DFT results

tetragonal BaTiO3 [P4mm, #99] by revPBE+D3 => volume 12.9 Å³ per atom [lab value: volume = 12.85 Å³/atom (diffraction)]
orthorhombic As2O5 by revPBE+D3 => volume 12.5 Å³ per atom [lab value: volume = 12.07 Å³/atom (diffraction)]
rock-salt TmAs [Fm-3m, #225] by HSE06 => volume 23.4 Å³ per atom [lab value: volume = 23.28 Å³/atom (diffraction)]
α-MnMoO4 by rev-vdW-DF2 => volume 14.1 Å³ per atom [lab value: volume = 14.23 Å³/atom (diffraction)]
monoclinic NaNiO2 by HSEsol => volume 9.5 Å³ per atom [lab value: volume = 9.98 Å³/atom (diffraction)]
Ba(N3)2 [P21/m, #11] by PBE0 => volume 16.5 Å³ per atom
GdAg2 [I4/mmm, #139] by AM05 => volume 21.1 Å³ per atom [lab value: volume = 21.84 Å³/atom (diffraction)]
LiGaS2 [Pna21, #33] by LDA => volume 19.0 Å³ per atom [lab value: volume = 20.01 Å³/atom (diffraction)]
rhombohedral CsGeI3 by vdW-DF3-opt2 => volume 41.6 Å³ per atom [lab value: volume = 42.79 Å³/atom (293 K, diffraction)]
LiSrAl3N4 [P-1, #2] by MS2 => volume 11.4 Å³ per atom
D022 TiAl3 [I4/mmm] by HSE06 => volume 15.6 Å³ per atom
alpha-B6O by r2SCAN+rVV10 => volume 7.3 Å³ per atom [lab value: volume = 7.34 Å³/atom (diffraction)]